When InAl₂P₃ (space group P3m1, trigonal) (at the lattice parameters of InAl₂As₃) is calculated with GW (G₀W₀@LDA), the calculated smallest direct gap is 1.936 eV. When Ba₂SnTiO₆ (space group R3̄m, rhombohedral) (at the lattice parameters of Pb₂SnTiO₆) is calculated with HSEsol, the calculated smallest direct gap is 4.488 eV. We ran PBE on orthorhombic magnesium germanium nitride (space group Pna2₁, orthorhombic) (ε_biax = -1.5% in the (001) plane) and found that its calculated smallest direct gap is 2.793 eV. Experimentally, MgGeN2 (Pna21) has a band gap of 4.28 eV (film, optical transmittance). We ran HSE03 on BAlAs₂ (space group P3m1, trigonal) (remark: doubtful: the step to a band edge, which was taken from another method's bands, may not hold here) and found that its calculated smallest direct gap is 0.931 eV. We ran r²SCAN on lanthanum yttrium oxide (space group P3m1, trigonal) (pressurized to 20 GPa) and found that its calculated smallest direct gap is 4.890 eV. We ran HSE06@PBE on ordered KCl₀.₅Br₀.₅ (space group R3̄m, rhombohedral) (ε_biax = +1% in the (0001) plane) and found that its calculated smallest direct gap is 5.710 eV. When Li₂TaNbO₆ (space group R3̄, rhombohedral) (ε_biax = +4.5% in the (0001) plane) is calculated with PBE0@PBE, the calculated smallest direct gap is 5.245 eV. When Al₄TeSe₂S (space group P3m1, trigonal) (at the lattice parameters of Ga₄TeSe₂S) is calculated with GW (G₀W₀@PBEsol), the calculated smallest direct gap is 2.208 eV. We ran HSEsol on GaInO3 (space group P63/mmc) (on the lattice of ScInO3) and found that its calculated smallest direct gap is 2.218 eV. When unstrained GaInO3 (β-Ga2O3 type, C2/m) is measured, the band gap is 3.3 eV (approximate). We ran rev-vdW-DF2 on ordered WSe₁.₇₅Te₀.₂₅ (space group P3m1, trigonal) (ε_biax = -3% in the (0001) plane) and found that its calculated smallest direct gap is 1.105 eV. When a 2D slab of AsSbSTe₂ (under an in-plane biaxial strain of +1.6%) is calculated with PBE, the calculated smallest direct gap is 0.920 eV. We ran GW (G₀W₀@PBE) on SnSiO4 (space group Cmmm) (-0.8% biaxial strain in the (100) plane) and found that its calculated smallest direct gap is 3.855 eV.